Calculated properties

Q: What does the RPA on the volume (on PBEsol's orbitals) give for NaGeBO4 (I-4)?
A: The RPA atomic volume is 11.43 Å³/atom.

Task: estimate the r²SCAN result for BaAl2As2O7 (R32).
Answer: density 3.83 g/cc, E_compound − E_competing phases -14 meV per atom and cohesive energy (E_coh) 5.45 eV atom⁻¹

Task: estimate the r²SCAN result for LaBi2O4Br (P4/mmm).
Answer: E_f -2.1 eV atom⁻¹

Task: estimate the AFQMC on cohesion (with the RPA's size correction) result for TiGeO4 (Cmmm).
Answer: auxiliary-field QMC cohesive energy E_coh 5.845 eV atom⁻¹ and relative correlation contribution to the cohesive energy 43 %

Task: estimate the r²SCAN result for NbNi4As2 (P4_2/mnm).
Answer: density 8.93 g/cc, E_compound − E_competing phases 24 meV per atom, cohesive energy (E_coh) 4.74 eV atom⁻¹ and DOS(E_F) 0.74 per eV per atom

Q: What does HSE give for Al2VO5 (Cmcm)?
A: The volume is 10 Å³/atom.

Task: estimate the r²SCAN result for Hf5Co (Cmcm).
Answer: density 13.18 g/cc, E_compound − E_competing phases 111 meV per atom, cohesive energy (E_coh) 6.12 eV atom⁻¹ and DOS(E_F) 0.92 per eV per atom

Task: estimate the r²SCAN result for Ti4CN3 (R-3m).
Answer: E_f -1.7 eV atom⁻¹

Q: What does r²SCAN give for Ba2NBr (R-3m)?
A: The shear modulus G is 19 GPa and the Young's modulus is 49 GPa.

Q: What does the RPA on a reaction (on r2SCAN's orbitals) give for Ba3Sn2O7 (I4/mmm) (reaction: release_O2)?
A: The RPA O2 release energy is 6.72 eV per molecule.

Task: estimate the r²SCAN result for NbSe4(210) surface (P4/mcc).
Answer: work function 4.6 eV

Q: What does r²SCAN give for Hf2Ga (I4/mcm)?
A: The magnetic moment per atom is 0.0 Bohr magnetons per atom.

Q: What does GGA-PBEsol give for Cr5B2P (I4/mcm)?
A: The shear modulus G is 159.8 GPa and the Young's modulus is 405 GPa.

Task: estimate the r²SCAN result for Cu3Sn (P63/mmc).
Answer: shear modulus G 45 GPa and Young's modulus 119 GPa
Measurements on Cu3Sn (Pmmn) find a shear modulus of 46.7 GPa (ultrasonic pulse-echo). Measurements on Cu3Sn (orthorhombic, Cmcm) find a Young's modulus of 134 GPa.

Q: What does a photovoltaic cell's simulation (drift-diffusion, with HSE06's gap and AMSET on r2SCAN's bands) give for ilmenite TiSnO3?
A: The η_cell under lamp irradiation is 5.97 %, the J–V curve fill factor under lamp irradiation is 73 %, the short-circuit current per unit incident power under lamp illumination is 132 mA/W and the open-circuit voltage (V_OC) under the lamp is 0.62 V.

Q: What does diffusion Monte Carlo on cohesion (with LDA's fixed nodes, against r2SCAN+rVV10) give for CsHS2O7 (P-1)?
A: The cohesive energy correction ΔE_coh from diffusion quantum Monte Carlo is -0.18 eV atom⁻¹.

Task: estimate the r²SCAN result for Sc4AuCd3(104) surface (P4/mmm).
Answer: surface energy per unit area 1.2 J/m2

Q: What does r²SCAN give for the (20-21) surface of Ti3Al (P63/mmc)?
A: The work function is 4.1 eV.

Q: What does r²SCAN give for A15 Ti3Ir?
A: The density is 8.90 g/cc, the E_compound − E_competing phases is -29 meV per atom, the cohesive energy (E_coh) is 5.91 eV atom⁻¹ and the DOS(E_F) is 0.94 per eV per atom.

Task: estimate the r2SCAN+rVV10 result for ordered GaTe0.25Se0.75 (P6_3mc).
Answer: density 5.14 g/cc, E_compound − E_competing phases 25 meV per atom and cohesive energy (E_coh) 3.42 eV atom⁻¹

Task: estimate the r²SCAN result for wurtz-stannite Li2CdGeO4(010) surface.
Answer: surface energy per unit area 0.5 J/m2

Task: estimate the r²SCAN result for La2Ru5B4 (Fmmm).
Answer: volume 14 Å³/atom

Q: What does r²SCAN give for B2 YCu?
A: The shear modulus G is 37.3 GPa and the Young's modulus is 95.9 GPa.

Q: What does a fit to the RPA's screening (on r2SCAN's bands) give for ZnIn2SnP4 (I-4)?
A: The range-separation parameter μ is 1.21 Å⁻¹.